Simulation summary

BeLi2SiS4 in I-4, No. 82; r2SCAN+rVV10 with independent particles and HSE06's gap; V-number: 26.8; variation of the optical absorption onset with polarisation: 0.22 eV; ε_∞ (IPA): 4.51; photovoltaic efficiency limit for an absorber thickness of 500 nm: 0.0 %; absorption coefficient at 589 nm: 0.00 per μm
Ru2Y2O7 pyrochlore; DFT-r2SCAN; volumetric mass density: 6.25 g/cm3; energy relative to competing phases: -19 meV per atom; E_coh per atom: 6.16 eV/atom
arsenopyrite-type RuSbS(010); r2SCAN+rVV10; surface energy σ: 1.37 J m-2
GaHf3C2 in P6_3/mmc, No. 194; Ziman's formula (on r2SCAN's electron-phonon coupling, with PBEsol's spin-orbit correction); phonon-limited TCR at room temperature (r2SCAN, including any SOC correction): 0.372 % per K
alpha-Bi2O5Se in Aem2, No. 39; DFT-r2SCAN; volume per atom: 16.2 Å³/atom; vs measured: volume 15.91 Å³/atom (293 K, diffraction)
Bi3OTe3 in P63/m; r2SCAN+rVV10; heat of formation: -0.39 eV/atom
Al3FeMn2(310) in C2/m, No. 12; DFT-r2SCAN; E_vac − E_F: 4.61 eV
orthorhombic Sr2Si; G0W0 from r2SCAN; G₀W₀ valence-band complexity factor: 3.4; minimum directional hole effective mass (G₀W₀): 0.30 m_0; one-shot GW effective mass of holes in the heaviest direction: 3.50 m_0; assured hole complexity factor (G0W0): 3.4; assured m*_DOS,h (G₀W₀): 1.59 m_0
Pd4Mn(010) in Cmmm, No. 65; DFT-r2SCAN; E_vac − E_F: 4.90 eV
In9Ir4La11 in Cmmm, No. 65; DFT-r2SCAN; net magnetization: 0.00 Bohr magnetons per atom
Ti3GeO8 in Cmmm; r2SCAN+U+rVV10; bulk modulus B_0: 244 GPa
TaMn2B4 in Immm; DFT-r2SCAN; heat of formation: -0.60 eV/atom
TlSe-type InTlS2 in I4/mcm, No. 140; r2SCAN+rVV10; shear modulus G: 16 GPa; Young's modulus: 43 GPa
GaZn2NaTe4 in I-4, No. 82; DFT-HSE06; calculated smallest valence-to-conduction band separation at the same k-point: 1.49 eV
Cu2GeTeS2 in Imm2, No. 44; HISS; calculated E_g (HISS): 1.34 eV; calculated difference between the lowest direct and fundamental band gaps (E_dir − E_g) in HISS: 0.34 eV
Ga2Ir3Ac in P6/mmm, No. 191; DFT-r2SCAN; shear modulus G: 88 GPa; Young's modulus: 227 GPa
PbCr2TeO8 in Cmmm; r2SCAN+U; shear modulus G: 100 GPa; Young's modulus: 257 GPa
4H-ZnS in P6_3mc, No. 186; r2SCAN with independent particles and HSE06's gap; V-number: 20.1; variation of the optical absorption onset with polarisation: 0.04 eV; ε_∞ (IPA): 5.20; photovoltaic efficiency limit for an absorber thickness of 500 nm: 1.5 %; absorption coefficient at 589 nm: 0.00 per μm; vs measured: ZnS (zincblende, F-43m): electronic permittivity 5.14
Ti2S in Pnnm, No. 58; DFT-r2SCAN; shear modulus G: 92 GPa; Young's modulus: 232 GPa
V2Zn3O8 in P-1, No. 2; Meep, on r2SCAN+U with the gap of HSE06; wire grid polarizer contrast ratio at 193 nm: 29.2 dB; optical transmission through the wire-grid polarizer (WGP) at 193 nm: 28 %
CdCuAgSiS4 in I-4, No. 82; DFT-r2SCAN; volume per atom: 20.6 Å³/atom
Er6CsCI12 in R-3, No. 148; DFT-HSE06; heat of formation: -1.44 eV/atom
Mg2Ag5 in C2/c; DFT-r2SCAN; heat of formation: -0.12 eV/atom
ZnBaO2 in P3_121, No. 152; Boltzmann equation in r2SCAN; r2SCAN BTE coherent share of κ_lat at room temperature: 9.33 %; ratio of largest to smallest principal lattice thermal conductivity at room temperature from the phonon Boltzmann equation at the r²SCAN level: 1.15; smallest eigenvalue of the κ_L tensor at room temperature (r2SCAN-BTE): 2.74 W m-1 K-1; mean relative phonon linewidth at room temperature (BTE, r2SCAN): 3.16 %; Tr(κ_L)/3 (r2SCAN, T = 300 K): 2.88 W m-1 K-1